Simulation summary

According to mBEEF, Y₆PbGeC₂ in Fm3̄m has a mean atomic volume of 23.0 Å^3/atom.

According to PET-MAD-S 1.6 (machine-learned potential), thallium periodate in I4₁/a has a mean atomic volume of 18.4 Å^3/atom.

At the r2SCAN+rVV10 level, titanium iridium cobalt germanide (TiIrCoGe) in I4̄m2 shows a mean atomic volume of 13.2 Å^3/atom.

At the vdW-DF-cx level, B1 indium arsenide shows a mean atomic volume of 23.5 Å^3/atom. In the lab, InAs (F-43m) shows a volume of 27.79 Å³/atom (diffraction).

At the HISS level, Nb3Mo13 in Pm-3m shows a mean atomic volume of 15.7 Å^3/atom.

According to DFT (r2SCAN), manganese iron nickel germanide (Mn₂FeNiGe₂) in Amm2 (remark: doubtful) has a mean atomic volume of 12.9 Å^3/atom.

At the r2SCAN+rVV10 level, Zr2SnWS6Se2 in Cm shows a mean atomic volume of 22.8 Å^3/atom.

At the hybrid DFT (HSE06) level, MgHgPb₂S₂Se₂ in P2/m shows a mean atomic volume of 24.5 Å^3/atom.

According to DFT-PBEsol, MnFe3Co2SnSi in P-4m2 has a mean atomic volume of 11.7 Å^3/atom.

At the PET-OMat-S (machine-learned potential) level, MnCoFe2Pd6Ni6 in I4mm shows a mean atomic volume of 12.9 Å^3/atom.

At the DFT (r2SCAN) level, c-boron nitride shows a mean atomic volume of 5.9 Å^3/atom. When it is measured, the volume is 5.91 Å³/atom (diffraction).

According to DFT (r2SCAN), intermetallic MgHfRhGa in F4̄3m has a mean atomic volume of 16.6 Å^3/atom.

According to DFT (r2SCAN), MgCd₂S₂Se in Imm2 has a mean atomic volume of 25.6 Å^3/atom.

At the PET-OMat-S (machine-learned potential) level, MnRuIrGe in F-43m shows a mean atomic volume of 13.9 Å^3/atom.

According to SevenNet-0 (machine-learned potential), intermetallic Hf₃Fe₂Cu in P4/mmm has a mean atomic volume of 16.1 Å^3/atom.

According to MS-B86bl, RaNa₂SiS₄ in I4̄2m has a mean atomic volume of 26.3 Å^3/atom.